According to HSEsol, monoclinic Se6TaTi2 (space group C2/m, no. 12) (-3.6% biaxial strain in the (001) plane) has a calculated band gap of 0.0 eV.

At the DFT-HSE06 level, trigonal NiPb4 (space group P3_121, no. 152) shows a calculated band gap of 0.0 eV.

According to M06-2X, monoclinic Ag4Cd2GeSe4SiTe4 (space group C2, no. 5) has a calculated band gap of 3.8 eV.

According to DFT-HSE06, rhombohedral CrTe6Ti3 (space group R-3, no. 148) (remark: doubtful) has a calculated band gap of 0.0 eV.

According to DFT (LDA), triclinic C4H8N10O8 (space group P-1, no. 2) (+3% biaxial strain in the (001) plane) has a calculated band gap of 2.7 eV.

At the HISS+SOC level, rhombohedral B5Bi2P2Sb (space group R3m, no. 160) shows a calculated band gap of 0.6 eV.

According to DFT-HSE06, Pb8S5SeTe2 (space group P2/m) (+4.5% uniaxial strain along [001], other dimensions held) has a calculated band gap of 0.6 eV.

At the DFT-HSE06 level, rhombohedral AuS2V (space group R-3m, no. 166) (at 20 GPa) shows a calculated band gap of 0.0 eV.

At the HSE06+D3 level, triclinic Hf2PdS6 (space group P-1, no. 2) shows a calculated band gap of 1.6 eV.

According to HSE12, tetragonal Fe7Ir (space group P4/mmm, no. 123) has a calculated band gap of 0.0 eV.

At the WC level, tetragonal Ga2GeN4Zn (space group I-42m, no. 121) shows a calculated band gap of 1.6 eV. In the lab, Ga2GeN4Zn (alloy, P63mc) shows a band gap of 3.02 eV.

At the HSE06+D3(BJ) level, monoclinic SbSe4Te (space group C2, no. 5) shows a calculated band gap of 0.0 eV.